Calculations on YRu<sub>3</sub>B<sub>2</sub> (space group P6/mmm) with r²SCAN+rVV10 yield a spin polarisation of the current, negative for the minority spin of 0.00 %, a root-mean-square Fermi velocity of 4.16 10⁵ m/s, a lowest plasma frequency of any direction of 3.93 eV, a resistivity times mean free path of 11.3 10⁻¹⁶ Ω m², a resistivity times mean free path, along the best axis of 8.8 10⁻¹⁶ Ω m² and a resistivity times mean free path, along the worst axis of 13.1 10⁻¹⁶ Ω m². Calculations on ganomalite-type Ca<sub>2</sub>Pb<sub>3</sub>Si<sub>3</sub>O<sub>11</sub> (temperature: 300) with r²SCAN yield a lattice thermal conductivity in r2SCAN at 300 K in the best direction of 0.84 W/(m K), a mean lattice thermal conductivity with one isotope of each element at 300 K by the Boltzmann equation in r2SCAN of 0.69 W/(m K), a share of the heat-carrying phonons' scattering that is by four-phonon collisions at 300 K by the Boltzmann equation in r2SCAN of 24.2 %, a free path beyond which half of the heat is carried at 300 K by the Boltzmann equation in r2SCAN of 9.1 nm, a lattice thermal conductivity along a at 300 K by the Boltzmann equation in r2SCAN of 0.61 W/(m K) and a lattice thermal conductivity along b at 300 K by the Boltzmann equation in r2SCAN of 0.61 W/(m K). With HSE06, we obtain for CaSeO<sub>3</sub> (space group Pnma) a theoretical band gap of 5.60 eV. With r²SCAN+rVV10, we obtain for AgGa<sub>3</sub>Te<sub>5</sub> (space group R3) a formation energy of -0.33 eV per atom. With r²SCAN+rVV10, we obtain for a (331)-oriented ordered Cd<sub>0.75</sub>Zn<sub>0.25</sub>Se surface (space group P-43m) a surface energy of 0.61 J/m². Calculations on a (111)-oriented CuCo<sub>3</sub>O<sub>6</sub> surface (space group C2/m) with r²SCAN yield a surface energy of 0.98 J/m². Calculations on Y2MgHf6O16 (space group R-3) (temperature: 300, grain: 20, mass of: Y, mass: 178.5) with Boltzmann equation in r²SCAN, with Y's mass set to 178.5 yield a mean lattice thermal conductivity in grains of 20 nm at 300 K by the Boltzmann equation in r2SCAN, with one element's mass changed of 1.75 W/(m K). Calculations on MgAuSb (space group F-43m) with r²SCAN+rVV10 yield a volume of 22.4 Å³ per atom. Calculations on Bi2SeS2 (space group R-3m) with r²SCAN yield a formation energy of -0.39 eV per atom. Calculations on Mg<sub>4</sub>HfN<sub>4</sub> (space group P-3m1) with r²SCAN yield a formation energy of -1.01 eV per atom. With r²SCAN, we obtain for ScHf<sub>4</sub>C<sub>6</sub> (space group I4/mmm) a formation energy of -0.76 eV per atom. Calculations on KU<sub>2</sub>S<sub>6</sub> (space group R32) with r²SCAN yield a volume of 29.1 Å³ per atom. With Ziman's formula (on r²SCAN's electron-phonon coupling, with PBEsol's spin-orbit correction), we obtain for In<sub>4</sub>Te<sub>2</sub>Se<sub>3</sub> (space group P-3m1) (spin-orbit: if heavy) a rise of the phonon-limited resistivity with temperature at 300 K in r2SCAN, with any correction for spin-orbit coupling of 0.340 % per K. Calculations on Sc<sub>2</sub>VB<sub>4</sub>N (space group R-3m) with r²SCAN yield a magnetic moment of 0.00 μB per atom. With r²SCAN, we obtain for CsCl-type VTc a shear modulus of 137 GPa and a Young's modulus of 352 GPa. Calculations on YbHfCo<sub>4</sub> (space group F-43m) with r²SCAN yield a volume of 14.1 Å³ per atom. With HSE06, we obtain for KGaAl<sub>2</sub>SnP<sub>4</sub> (space group R3m) a theoretical band gap of 1.55 eV. With r²SCAN+rVV10, we obtain for CuZn2GaS4 (space group I-4) a volume of 18.8 Å³ per atom. Measurements on CuZn2GaS4 (I-42m) find a volume of 19.03 Å³/atom (299 K, diffraction). With r²SCAN, Reuss's bound at 300 K, we obtain for mattagamite (CoTe<sub>2</sub>) a Reuss bulk modulus at 300 K by r2SCAN of 70.6 GPa. Calculations on TlGeTe<sub>2</sub> (space group P2<sub>1</sub>/c) (temperature: 300) with r²SCAN+rVV10 yield a share of the heat-carrying phonons' scattering that is by four-phonon collisions at 300 K by the Boltzmann equation in r2SCAN of 23.7 % and a free path beyond which half of the heat is carried at 300 K by the Boltzmann equation in r2SCAN of 8.0 nm. With r²SCAN+U, we obtain for murdochite-type PbCu<sub>6</sub>O<sub>8</sub> (temperature: 300, grain: 50) (remark: without scattering by spins) a lattice thermal conductivity in its best direction at 300 K by the Boltzmann equation in r2SCAN+U of 15.47 W/(m K), a mean lattice thermal conductivity with one isotope of each element at 300 K by the Boltzmann equation in r2SCAN+U of 15.84 W/(m K), a lattice thermal conductivity along a at 300 K by the Boltzmann equation in r2SCAN+U of 15.47 W/(m K), a lattice thermal conductivity along b at 300 K by the Boltzmann equation in r2SCAN+U of 15.47 W/(m K) and a lattice thermal conductivity along c at 300 K by the Boltzmann equation in r2SCAN+U of 15.47 W/(m K). Calculations on BaZnBr<sub>4</sub> (space group Pnna) (temperature: 300) with Boltzmann equation in PET-MAD, on a structure that the potential relaxed and DFT didn't yield a mean lattice thermal conductivity at 300 K by the Boltzmann equation in a learned potential of 0.45 W/(m K), a lattice thermal conductivity in its best direction at 300 K by the Boltzmann equation in a learned potential of 0.52 W/(m K), a lattice thermal conductivity in its worst direction at 300 K by the Boltzmann equation in a learned potential of 0.34 W/(m K), a ratio of the best direction's lattice thermal conductivity to the worst's at 300 K by the Boltzmann equation in a learned potential of 1.56, a mean lattice thermal conductivity with one isotope of each element at 300 K by the Boltzmann equation in a learned potential of 0.45 W/(m K) and a mean width of the phonons, as a share of their frequency, at 300 K by the Boltzmann equation in a learned potential of 5.29 %. Calculations on AuRhS<sub>2</sub> (space group Pmmm) with r²SCAN yield a density of 7.82 g/cm³, an energy above competing phases of 265 meV/atom, a cohesive energy of 3.93 eV/atom and a states at Fermi level of 0.25 per eV per atom. Calculations on LiGeAsO<sub>5</sub> (space group P-1) (temperature: 300) with Boltzmann equation in PET-MAD, on a structure that the potential relaxed and DFT didn't yield a mean lattice thermal conductivity at 300 K by the Boltzmann equation in a learned potential of 18.98 W/(m K), a lattice thermal conductivity in its best direction at 300 K by the Boltzmann equation in a learned potential of 27.06 W/(m K), a lattice thermal conductivity in its worst direction at 300 K by the Boltzmann equation in a learned potential of 5.22 W/(m K), a ratio of the best direction's lattice thermal conductivity to the worst's at 300 K by the Boltzmann equation in a learned potential of 5.19, a mean lattice thermal conductivity with one isotope of each element at 300 K by the Boltzmann equation in a learned potential of 19.22 W/(m K) and a mean width of the phonons, as a share of their frequency, at 300 K by the Boltzmann equation in a learned potential of 1.53 %.